compound  space group  system  method  remark  result  observed
AgCaAlAs2  Pmmm  -  PET-OMat-S (machine-learned potential)  -  formation energy -0.13 eV/atom  -
Sn2GeSiO8  Cmmm  +4.5% biaxial strain in the (001) plane, other dimensions held  MACE-MPA-0 (machine-learned potential)  -  energy relative to the unstrained cell 48.78 meV/atom; mean in-plane stress, positive in tension 14.03 GPa  -
hexagonal tantalum mononitride  No. 187  in the unit cell of WN  DFT-PBEsol  -  bulk modulus 454 GPa  TaN (P-6m2): bulk modulus 351 GPa (powder, in situ high-pressure X-ray diffraction)
MgB2TiO6  R-3  +1.6% biaxial strain in the (11-20) plane, other dimensions held  DFT-PBE  -  energy relative to the unstrained cell 4.204 meV/atom; mean in-plane stress, positive in tension 4.834 GPa  -
antifluorite potassium selenide  -  -  GW (G₀W₀@PBE)  -  computed smallest direct gap 4.117 eV  -
gallium(III) phosphide  -  -  GFN1-xTB (tight binding)  -  shear modulus (Hill average) 39.46 GPa; Young's modulus (Hill average) 99.35 GPa; elastic constant C11 105.6 GPa; elastic constant C12 50.26 GPa; elastic constant C44 50.07 GPa; Poisson's ratio (Hill average) 0.259  shear modulus 56.5 GPa, Young's modulus 142 GPa, C11 140.5 GPa (quoted from Yogurtcu et al. 1981), C12 62.5 GPa (cubic, single crystal), C44 71.6 GPa (293 K), Poisson's ratio 0.307 (zincblende)
orthorhombic LaScAl2O6  No. 44  -  PET-OMat-S (machine-learned potential)  -  volume 10.5 Å³/atom  -
orthorhombic Nb2CSi  No. 26  -  DFT-r2SCAN  -  formation energy -0.26 eV/atom  -
rhombohedral ordered Sc0.5In0.5N  No. 166  +2% equibiaxial strain in (0001)  DFT-PBEsol  -  lattice constant a 3.298 Å; lattice constant c 31.05 Å; density 6.396 g/cm³; mean distance to the nearest neighbour 2.288 Å; shortest distance from N to its first shell of neighbours 2.256 Å; longest distance from N to its first shell of neighbours 2.334 Å  -
rhombohedral MoCo3GeSi3  No. 146  pressurized to 4 GPa  DFT-PBEsol  -  density of states within about 0.2 eV of the Fermi level 0.731 states/eV per atom  -
cubic Al3BN4  No. 215  +3.6% equibiaxial strain in (001)  DFT-PBE  -  electron effective mass 0.51 m_e  -
CaH2O2  -  2D slab, under an in-plane biaxial strain of -1.5%  DFT-PBE  -  energy relative to the unstrained cell 2.558 meV/atom; mean in-plane stress, positive in tension -0.968 N/m  -
tetragonal ordered InAs0.5Sb0.5  No. 115  -  PET-OMAD-S+D3(BJ) (machine-learned potential)  -  elastic constant C44 29.72 GPa; Poisson's ratio (Hill average) 0.314; Vickers hardness (empirical estimate) 3.362 GPa; longitudinal speed of sound in a polycrystal 3.747 km/s; transverse speed of sound in a polycrystal 1.952 km/s; elastic Debye temperature 208.6 K  -
tetragonal TaVS5  No. 107  -  PET-OMat-S (machine-learned potential)  -  formation energy -0.40 eV/atom  -
HfSiO4  C2  at 4 GPa  vdW-DF-cx  doubtful  hole mass (harmonic mean over directions) 2.886 m_e  -
monoclinic ordered Ge1.5Si1.5N4  No. 5  -  DFT-PBEsol  doubtful  hole mass (harmonic mean over directions) 1.464 m_e  -
trigonal Fe3CoPtNi  No. 156  -2.25% (0001) biaxial strain, out-of-plane dimension fixed  DFT (LDA)  doubtful  density of states within about 0.2 eV of the Fermi level 1.144 states/eV per atom; spin polarisation near the Fermi level 37.65 %; mean in-plane stress, positive in tension -13.17 GPa  -
tetragonal Ga2InAsSb2  No. 119  -  DFT-PBEsol  doubtful: the k-mesh, or the interpolation on it, may be too coarse  density of states within about 0.2 eV of the Fermi level 0.385 states/eV per atom  -
orthorhombic CrTiZrN3  No. 44  -  SevenNet-0 (machine-learned potential)  -  volume 10.4 Å³/atom  -
cubic CdZnGa4O8  No. 216  -  DFT-PBEsol  -  formation energy -1.80 eV/atom  -
monoclinic ordered Sn0.5Ge0.5Te  No. 10  ordered variant in P2/m  HSE03  -  computed band gap 0.00 eV  -
GaYN2  P3m1  -  DFT-PBE  doubtful  static dielectric constant 15.1  -
Mo2S2SeTe  P3m1  -1.2% biaxial strain in the (0001) plane  PET-OMat-S+D3(BJ) (machine-learned potential)  -  energy relative to the unstrained cell 4.175 meV/atom; mean in-plane stress, positive in tension -2.830 GPa  -
monoclinic Mg4HfSnO8  No. 10  -  DFT-PBEsol  -  volume 11.2 Å³/atom  -
cubic Cs2LiInCl6  No. 225  -  DFT-PBE  -  density 3.477 g/cm³; mean distance to the nearest neighbour 2.800 Å; lattice constant a 10.47 Å; mean distance from the Li site to its 6 nearest neighbours 2.673 Å  -
Pb2VO4  P42/mbc  -  PBE+U  -  formation energy -1.92 eV/atom  -
marcasite-type ruthenium diarsenide  No. 58  uniaxial [010] strain of +1.5%, laterally clamped  DFT-r2SCAN  -  electron effective mass 0.77 m_e  -
In3Al2P5  I-4m2  +2% biaxial strain in the (001) plane, other dimensions held  DFT-PBEsol  -  electron effective mass 0.10 m_e  -
NaLiAs2Se4  Cm  -2% uniaxial strain along [010]  DFT (LDA)  doubtful  electron effective mass 0.09 m_e  -
trigonal ordered Ga0.5Al0.5As  No. 156  -  GW (G₀W₀@PBE)  -  computed band gap 1.29 eV  -
orthorhombic W5Nb  No. 65  -  DFT-PBE  -  lowest optical phonon at the zone centre (negative if imaginary) 61.93 cm⁻¹  -
monoclinic Sc3In2Al3N8  No. 8  +2.25% equibiaxial strain in (010)  vdW-DF2  -  computed band gap 1.87 eV  -